We ran PET-OMat-S (machine-learned potential) on spinel ZnCr2S4 (space group Fd-3m) (remark: without LO-TO splitting) and found that its highest Γ-point phonon frequency is 368 1/cm.
When a two-dimensional crystal of Sb2 Se2 Te1 is calculated with GGA-PBE (remark: without LO-TO splitting), the highest Γ-point phonon frequency is 190 1/cm.
When Al6 La1 (space group Pm3̄m) is calculated with r²SCAN (remark: without LO-TO splitting), the highest Γ-point phonon frequency is 593 1/cm.
We ran GGA-PBEsol on rutile zinc fluoride (space group P4₂/mnm) (+0.8% strain applied along the [100] axis) (remark: without LO-TO splitting) and found that its highest Γ-point phonon frequency is 505 1/cm. In experiments on unstrained ZnF2 (P42/mnm), the highest zone-centre phonon is 522 cm⁻¹ (polarized Raman scattering at room temperature).
When cubic hafnium oxide (space group Fm3̄m) is calculated with GGA-PBEsol (remark: without LO-TO splitting), the highest Γ-point phonon frequency is 586 1/cm. As measured, HfO2 (P21/c) has a highest zone-centre phonon of 773 cm⁻¹ (Raman scattering).
We ran PET-OMat-S (machine-learned potential) on Co3 Cu1 (space group P6̄m2) (remark: without LO-TO splitting) and found that its highest Γ-point phonon frequency is 277 1/cm.
When Ge2 S3 Sn1 (space group I4/mmm) is calculated with SevenNet-0 (machine-learned potential) (remark: without LO-TO splitting), the highest Γ-point phonon frequency is 189 1/cm.
We ran rigid-ion Morse (force field) on cubic barium titanate (under biaxial strain of -1.6% in the (001) plane) (remark: without LO-TO splitting) and found that its highest Γ-point phonon frequency is 663 1/cm. In experiments on unstrained BaTiO3 (P4mm), the highest zone-centre phonon is 519 cm⁻¹ (polycrystal, Raman).
When CsCl-type NbRu is calculated with PET-OMat-S (machine-learned potential) (remark: without LO-TO splitting), the highest Γ-point phonon frequency is 130 1/cm.
We ran r²SCAN on Br3 Cl3 Cs1 Pt1 Tl1 (space group R3m) (remark: without LO-TO splitting) and found that its highest Γ-point phonon frequency is 314 1/cm.
We ran PET-OMAD-S (machine-learned potential) on Al1 In1 S3 (space group P6₃/mmc) (remark: without LO-TO splitting) and found that its highest Γ-point phonon frequency is 451 1/cm.
We ran GGA-PBE on ordered Cd₀.₅Hg₀.₅S (space group P3m1) (+2% strain applied along the [0001] axis) (remark: without LO-TO splitting) and found that its highest Γ-point phonon frequency is 270 1/cm.
We ran CHGNet 0.3.0 (machine-learned potential) on cubic cobalt(II,III) oxide (biaxially strained by +4.5% in the (001) plane, cell otherwise fixed) (remark: without LO-TO splitting) and found that its highest Γ-point phonon frequency is 387 1/cm. In the lab, unstrained Co3O4 (cubic spinel, Fd-3m) shows a highest zone-centre phonon of 688 cm⁻¹ (powder, Raman spectroscopy).
When willemite-II Si3N4 (space group I-43d) is calculated with GGA-PBEsol (remark: without LO-TO splitting), the highest Γ-point phonon frequency is 922 1/cm. In experiments on Si3N4 (P63/m), the highest zone-centre phonon is 1047 cm⁻¹ (Raman).
When CuAu-type In₀.₅Ga₀.₅P is calculated with PET-OMAD-S (machine-learned potential) (remark: without LO-TO splitting), the highest Γ-point phonon frequency is 330 1/cm. In the lab, In0.5Ga0.5P (alloy, F-43m) shows a highest zone-centre phonon of 372 cm⁻¹ (infrared transmission).
We ran PET-OMat-S (machine-learned potential) on Ni1 Si2 Ta1 (space group I4/mmm) (remark: without LO-TO splitting) and found that its highest Γ-point phonon frequency is 298 1/cm.
When C1 O6 Si2 (space group C222) is calculated with GGA-PBE (remark: without LO-TO splitting), the highest Γ-point phonon frequency is 1238 1/cm.
We ran SevenNet-l3i5 (machine-learned potential) on Au1 B1 Ni1 (space group Pmn2₁) (remark: doubtful: it relaxed to a cell whose proportions differ from the given one's by over 8%; without LO-TO splitting) and found that its highest Γ-point phonon frequency is 596 1/cm.
When a sheet of MoSeTe is calculated with GGA-PBE (remark: without LO-TO splitting), the highest Γ-point phonon frequency is 316 1/cm.
When B2 ZrRu (space group Pm3̄m) (under biaxial strain of +2.4% in the (001) plane) is calculated with r²SCAN (remark: without LO-TO splitting), the highest Γ-point phonon frequency is 174 1/cm.
When Mg2 O6 Sn1 Zr1 (space group P4/mmm) is calculated with MACE-MPA-0 (machine-learned potential) (remark: without LO-TO splitting), the highest Γ-point phonon frequency is 816 1/cm.
We ran SevenNet-0 (machine-learned potential) on BC8 germanium (at p = 4 GPa) (remark: without LO-TO splitting) and found that its highest Γ-point phonon frequency is 213 1/cm. Experimentally, Ge (Fd-3m) at ambient pressure has a highest zone-centre phonon of 301 cm⁻¹ (Raman spectroscopy).
When cubic lithium bismuthide is calculated with LDA (remark: without LO-TO splitting), the highest Γ-point phonon frequency is 329 1/cm.
We ran GGA-PBE on AgAsS2 (space group R-3m) (remark: without LO-TO splitting) and found that its highest Γ-point phonon frequency is 255 1/cm.
We ran Tersoff (force field) on ordered Si₀.₅Ge₀.₅ (space group Pmma) (under biaxial strain of +1% in the (010) plane) (remark: without LO-TO splitting) and found that its highest Γ-point phonon frequency is 495 1/cm. As measured, Si0.5Ge0.5 (diamond-type random alloy, Fd-3m) has a highest zone-centre phonon of 490 cm⁻¹ (film, 300 K, Raman scattering).
We ran r²SCAN on alpha-scandium (under biaxial strain of +0.75% in the (101̄0) plane) (remark: without LO-TO splitting) and found that its highest Γ-point phonon frequency is 230 1/cm. In experiments on unstrained Sc (P63/mmc), the highest zone-centre phonon is 230.5 cm⁻¹ (inelastic neutron scattering).
We ran GGA-PBEsol on TiSi (titanium monosilicide) (space group Cmmm) (under biaxial strain of +1.5% in the (001) plane) (remark: without LO-TO splitting) and found that its highest Γ-point phonon frequency is 361 1/cm.
When Al4Se3S (space group P3m1) is calculated with PBE+D3(BJ) (remark: without LO-TO splitting), the highest Γ-point phonon frequency is 470 1/cm.
When As₂Te₃ (arsenic telluride) (space group C2/m) (+0.8% strain applied along the [100] axis) is calculated with PBE+D3(BJ) (remark: without LO-TO splitting), the highest Γ-point phonon frequency is 191 1/cm. Measurements on unstrained As2Te3 (alpha, monoclinic, C2/m) find a highest zone-centre phonon of 200 cm⁻¹ (powder, 300 K, Raman spectroscopy).
We ran r²SCAN on Fe1 Ru1 S4 (space group P2/m) (remark: without LO-TO splitting) and found that its highest Γ-point phonon frequency is 463 1/cm.
When B20 cobalt monogermanide is calculated with SevenNet-0 (machine-learned potential) (remark: without LO-TO splitting), the highest Γ-point phonon frequency is 273 1/cm.
When MgPtAgGa (space group F-43m) is calculated with PET-OMAD-S (machine-learned potential) (remark: without LO-TO splitting), the highest Γ-point phonon frequency is 254 1/cm.